DFT results

Mg4GaSn5 (P4/mmm), uniaxial strain ε = +1% along [110] | PET-OMAD-S (machine-learned potential) | V/N 22.9 A^3/atom
LuZrFeGe2 (C2/m) | WC | density of electronic states g(E) within roughly 0.2 eV on either side of the Fermi level 0.677 states/eV per atom
CaSr3Pd (I4mm) | DFT-HSE06 | density of electronic states g(E) within roughly 0.2 eV on either side of the Fermi level 0.693 states/eV per atom | Voigt–Reuss–Hill shear modulus 10.76 GPa | polycrystalline Young's modulus (Hill) 26.48 GPa | C11 37.40 GPa | C12 9.85 GPa | C13 8.32 GPa
TiNb2Ga3 (Cmmm) | DFT-HSE06 | density of electronic states g(E) within roughly 0.2 eV on either side of the Fermi level 0.294 states/eV per atom | Voigt–Reuss–Hill shear modulus 65.57 GPa | polycrystalline Young's modulus (Hill) 171.7 GPa | Poisson's ratio (Voigt–Reuss–Hill average) 0.309 | longitudinal sound speed in the polycrystalline material 5.562 km/s | isotropic aggregate V_S 2.924 km/s
MnCoNbSi2 (I-4m2) | DFT-PBEsol (remark: not the ground state) | C44 90.31 GPa | Poisson's ratio (Voigt–Reuss–Hill average) 0.334 | longitudinal sound speed in the polycrystalline material 6.780 km/s | isotropic aggregate V_S 3.387 km/s | Debye temperature (elastic) 482.3 K
KNaCdSnS4 (I-4), +1.5% shear strain between [100] and [001] | DD-RSH-CAM | theoretical smallest direct gap 3.790 eV
La2SbS (Imma), in the La2SbSe lattice | DFT-PBEsol | theoretical bandgap energy 0.00 eV
MgAg2SiOSe3 (Cm) | DFT-PBEsol | E_form -0.75 eV/atom
Sr3Fe3Si2SbO14 (P321), spins 120° order | LDA+U | maximum local spin moment 3.678 μB | energy referenced to the calculation started from parallel spins -31.23 meV per Fe atom [experimental value: Sr3Fe3Si2SbO14 (P321): ordered moment = 4.31 μB (for Fe, 1.8 K, neutron powder diffraction)]
Cs2TlAlCl6 (Fm-3m), ε_biax = -1.5% in the (111) plane | TASK | harmonic mean of the directional hole effective masses 1.617 m0
NbNi (Pmma), uniaxial ε_[001] = +2.4%, ε_⊥ = 0 | PET-OMat-S (machine-learned potential) | strain energy per atom 7.652 meV/atom | tension-positive uniaxial stress 6.761 GPa
Sr2CaIn2As4 (C2/m) | DFT-r2SCAN | unit cell dimension a 16.20 angstrom | unit-cell edge length b 4.241 angstrom | c-axis length 7.559 angstrom | mass density 5.007 g/cm³ | avg. NN distance r_NN 2.803 angstrom | β (conventional cell) 108.0 degrees
Ni2AuAl4 (R-3m) | DFT-PBEsol (remark: without LO-TO splitting) | maximum zone-center phonon frequency (no LO-TO splitting) 334 cm^-1
Rb3AgH4 (Imm2) | DFT (LDA) (remark: doubtful: it includes the strain energy of another functional's geometry) | E_form -0.21 eV/atom
LaIrCoO6 (P312), at 8 GPa | DFT-PBEsol | total magnetic moment per atom 0.27 μB per atom
Mn3Pt2Fe3 (R-3m) | MACE-MPA-0 (machine-learned potential) (remark: not the ground state) | E_form -0.08 eV/atom
Co6BGa2 (P-62m), spins antiparallel between neighbouring (0001) planes | AM05 | total magnetic moment per atom 0.00 μB per atom
NaAg2PS4 (I-42m) | DFT-PBEsol | mass density 3.815 g/cm³ | avg. NN distance r_NN 2.265 angstrom | unit cell dimension a 6.074 angstrom | c-axis length 9.389 angstrom | ⟨d⟩ from the Na site to its 8 NNs 3.336 angstrom
Fe4Si3Ge3 (C222) | DFT-PBEsol | V/N 12.6 A^3/atom
CrPt2Cd (P4/mmm) | DFT (LDA) (remark: doubtful: it includes the strain energy of another functional's geometry) | E_form -0.20 eV/atom
Cs2LuInI6 (I4/mmm) | DFT-PBEsol | V/N 47.3 A^3/atom
Y4SeO2 (R-3m), ε_biax = +0.5% in the (11-20) plane | DFT-PBEsol | V/N 19.0 A^3/atom
TaV5C4 (P4/m) | DFT-PBEsol | E_form -0.34 eV/atom
Li2Pb2Se3 (C2/m) | optB88-vdW | lowest zone-centre optic mode frequency (negative when imaginary) 48.36 cm^-1
Pb2SeS (P4/mmm), ε_biax = +1.5% in the (001) plane | DFT-r2SCAN | (001) out-of-plane strain -0.360 %
zinc tin antimonide (ZnSnSb2) (I-42d), biaxially strained by -3% in the (110) plane, cell otherwise fixed | DFT-PBEsol | strain energy per atom 21.17 meV/atom | mean in-plane stress σ_∥ (positive = tensile) -3.876 GPa
Au2Te2Se (C2/m) | BEEF-vdW (remark: doubtful: the cells may differ in a second way, such as a distortion that only some of them made, so their differences needn't come from the stated change) | E_form 0.04 eV/atom
MgCo2Zn3Si2 (P3m1) | DFT-r2SCAN | V/N 13.5 A^3/atom
Fe2WCSn (P4/mmm), +2% biaxial strain in the (001) plane | DFT-PBEsol | V/N 13.1 A^3/atom
CaAgBi2 (P4/nmm) | PET-MAD-S 1.6 (machine-learned potential) | E_form -0.46 eV/atom
Sr4SnGeO8 (Cmmm) | MACE-MPA-0 (machine-learned potential) | lowest zone-centre optic mode frequency (negative when imaginary) -27.83 cm^-1
Co2CuAl (P4/mmm) | DFT-PBEsol (remark: without LO-TO splitting) | maximum zone-center phonon frequency (no LO-TO splitting) 370 cm^-1